Calculated properties

## Ga3AlO6 (space group Cm)
PBE results
volume: 10.9 Å3/atom

## rock-salt silver bromide, -1% equibiaxial strain in (111)
PW91 results
volume: 24.6 Å3/atom
experiment: unstrained AgBr (Fm-3m): volume 24.07 Å³/atom (diffraction)

## CuAu-ordered AlGaAs2 (space group P-4m2)
PBE results
volume: 23.6 Å3/atom

## Cr2OSBr2 (space group Pmm2)
rev-vdW-DF2 results
volume: 20.2 Å3/atom

## CoIrRu (space group Imm2), -0.8% uniaxial strain parallel to [001]
PBE results
volume: 13.0 Å3/atom

## AlGaN2 (space group Pmn2_1), at p = 4 GPa
TPSS results
volume: 10.8 Å3/atom

## MnAuNiIn (space group P4/nmm)
PET-OMat-S (machine-learned potential) results
volume: 16.2 Å3/atom

## Ag2CuSn (space group Pmn2_1), +1.6% equibiaxial strain in (100)
MACE-MPA-0 (machine-learned potential) results
volume: 18.0 Å3/atom